Simulation summary

LuYO3 [No. 194] by r²SCAN → volume 14.6 Å³ per atom
CaY2O4 [No. 227] by HSE → volume 15.7 Å³ per atom
Pb3TiO5 [P21] by HSEsol → volume 17.6 Å³ per atom
La4Ir2I3 [No. 166] by vdW-DF3-opt2 → volume 32.5 Å³ per atom
ferrielectric copper indium phosphorus sulfide by r²SCAN+rVV10 → volume 21.1 Å³ per atom
SrGeTeO6 [No. 149] by GGA-PBEsol → volume 13.5 Å³ per atom [measured: volume = 13.34 Å³/atom (diffraction)]
PrZrIr [No. 129] by r²SCAN → volume 24.6 Å³ per atom
BaFeF4 [Cmc21] by HSEsol → volume 14.8 Å³ per atom [measured: volume = 15.33 Å³/atom (diffraction)]
LiSmMo2O8 [I-4] by HSE → volume 12.7 Å³ per atom
ScRh6P4 [P-6] by r²SCAN+rVV10 → volume 13.9 Å³ per atom
chalcopyrite silver gallium disulfide by r²SCAN → volume 21.5 Å³ per atom [measured: volume = 21.30 Å³/atom (diffraction)]
Mg14CdZnO16 [No. 123] by r²SCAN → volume 9.6 Å³ per atom
KCaF3 [Pnma] by r²SCAN → volume 16.5 Å³ per atom
Mg3Sn2O7 [Cmc21] by r²SCANh → volume 10.9 Å³ per atom
FeBi2 [No. 140] by r²SCAN → volume 23.9 Å³ per atom
GaAlN2 [Pmc21] by r²SCAN → volume 10.9 Å³ per atom
AlTa2O6 [No. 65] by r²SCAN → volume 10.7 Å³ per atom
HfSnO4 [No. 65] by r²SCAN → volume 12.3 Å³ per atom
La3ZnO [No. 74] by r²SCAN+rVV10 → volume 24.9 Å³ per atom
ScCu4Hg [F-43m] by GGA-PBEsol → volume 14.0 Å³ per atom
Ca3Mo2O7 [No. 36] by r²SCAN → volume 12.6 Å³ per atom
NaRhTe2 [No. 164] by r²SCAN+rVV10 → volume 24.7 Å³ per atom
Ag4(SO4)Se [No. 198] by r²SCAN → volume 16.0 Å³ per atom
kesterite-type CZSiS by r²SCAN+rVV10 → volume 17.7 Å³ per atom [measured: Cu2ZnSiS4 (Pmn21): volume = 18.26 Å³/atom (296 K, diffraction)]